{"formula": "Rh3P2", "sg": "P-4m2", "xc": "r²SCAN", "V/N [Å³/atom]": 14}
{"formula": "Cu2CdGeTe4", "sg": "I-42m", "case": "-1% uniaxial strain along [001]", "xc": "PET-OMat-S (machine-learned potential)", "V/N [Å³/atom]": 29}
{"formula": "niobium(II) oxide", "sg": "Pm-3m", "case": "uniaxial strain ε = +1.5% along [111]", "xc": "DFT-LDA", "V/N [Å³/atom]": 12, "observed": "unstrained NbO (Pm-3m): volume = 12.44 Å³/atom (diffraction)"}
{"formula": "TcCl₆", "sg": "P-31m", "xc": "r2SCAN+rVV10", "V/N [Å³/atom]": 23}